Calculated properties

According to r2SCAN, K3NaP2O6F2 (No. 164) (remark: without LO-TO splitting) has a top zone-centre optical mode of 1163 1/cm.

According to r2SCAN+rVV10, Tl4CdI6 (No. 128) (remark: without LO-TO splitting) has a top zone-centre optical mode of 155 1/cm.

According to r2SCAN, Ca2ScTaO6 (P21/m) (remark: without LO-TO splitting) has a top zone-centre optical mode of 828 1/cm.

At the r2SCAN level, SrAl2Ge2 (No. 164) (remark: without LO-TO splitting) shows a top zone-centre optical mode of 309 1/cm.

According to r2SCAN, SrIn2As2O7 (No. 155) (remark: has imaginary modes; without LO-TO splitting) has a top zone-centre optical mode of 865 1/cm.

According to r2SCAN, MoSi2-type Ti2Pd (No. 139) (remark: without LO-TO splitting) has a top zone-centre optical mode of 316 1/cm.

According to r2SCAN, Gd2HfO5 (No. 62) (remark: without LO-TO splitting) has a top zone-centre optical mode of 747 1/cm.

According to r2SCAN, BaCuP (No. 187) (remark: without LO-TO splitting) has a top zone-centre optical mode of 232 1/cm.

At the r2SCAN+U level, MnInCrO4 (No. 74) (remark: without LO-TO splitting) shows a top zone-centre optical mode of 632 1/cm.

According to r2SCAN, Ag3BiO4 (P-43n) (remark: has imaginary modes; without LO-TO splitting) has a top zone-centre optical mode of 413 1/cm.

At the r2SCAN level, LaCoAl4 (No. 51) (remark: without LO-TO splitting) shows a top zone-centre optical mode of 442 1/cm.

At the r2SCAN+rVV10 level, BiIn3S6 (P21/m) (remark: without LO-TO splitting) shows a top zone-centre optical mode of 351 1/cm.

At the r2SCAN+rVV10 level, InSe3 (P1) (remark: without LO-TO splitting) shows a top zone-centre optical mode of 251 1/cm.

At the r2SCAN+rVV10 level, MgSO4·5H2O (No. 2) (remark: without LO-TO splitting) shows a top zone-centre optical mode of 3663 1/cm.

According to r2SCAN+U, FeNbO4 (C2/m) (remark: without LO-TO splitting) has a top zone-centre optical mode of 874 1/cm. In the lab, FeNbO4 (monoclinic, ordered wolframite type, P2/c) shows a highest zone-centre phonon of 818 cm⁻¹ (powder, Raman).

At the r2SCAN level, NbSb3O8 (No. 7) (remark: without LO-TO splitting) shows a top zone-centre optical mode of 861 1/cm.

At the r2SCAN level, Ba2Zn2P2O (No. 12) (remark: without LO-TO splitting) shows a top zone-centre optical mode of 388 1/cm.

At the r2SCAN level, delta-Gd2Si2O7 (No. 62) (remark: without LO-TO splitting) shows a top zone-centre optical mode of 1040 1/cm.

According to r2SCAN, CrB-type YGe (remark: without LO-TO splitting) has a top zone-centre optical mode of 208 1/cm.

According to r2SCAN+rVV10, BiAl2Te4 (No. 126) (remark: without LO-TO splitting) has a top zone-centre optical mode of 371 1/cm.

According to r2SCAN, SrY2O4 (No. 227) (remark: without LO-TO splitting) has a top zone-centre optical mode of 563 1/cm.

According to r2SCAN, AgMnSe2 (No. 160) (remark: without LO-TO splitting) has a top zone-centre optical mode of 234 1/cm.

According to r2SCAN, La2CuO4 (No. 64) (remark: has imaginary modes; without LO-TO splitting) has a top zone-centre optical mode of 659 1/cm. As measured, it has a highest zone-centre phonon of 684 cm⁻¹ (10 K, infrared reflectance with Kramers-Kronig analysis).

According to r2SCAN, K2B6H6 (Fm-3m) (remark: without LO-TO splitting) has a top zone-centre optical mode of 2582 1/cm.

At the r2SCAN+U level, La4V5Si4O22 (No. 2) (remark: without LO-TO splitting) shows a top zone-centre optical mode of 1141 1/cm.

At the r2SCAN level, YCr2Si2 (No. 139) (remark: without LO-TO splitting) shows a top zone-centre optical mode of 400 1/cm.

At the r2SCAN level, BiCuMgS3 (P21/m) (remark: has imaginary modes; without LO-TO splitting) shows a top zone-centre optical mode of 321 1/cm.

At the r2SCAN level, InF3 (R-3c) (remark: without LO-TO splitting) shows a top zone-centre optical mode of 597 1/cm.

At the r2SCAN level, BaZr(AsO4)2 (No. 12) (remark: without LO-TO splitting) shows a top zone-centre optical mode of 951 1/cm.

According to r2SCAN+rVV10, SrMg5Sb4 (No. 164) (remark: without LO-TO splitting) has a top zone-centre optical mode of 257 1/cm.

At the r2SCAN+U level, K2NiF4-type Rb2MnF4 (remark: without LO-TO splitting) shows a top zone-centre optical mode of 391 1/cm.

According to r2SCAN+U, Ni2NbBO6 (No. 62) (remark: without LO-TO splitting) has a top zone-centre optical mode of 1024 1/cm.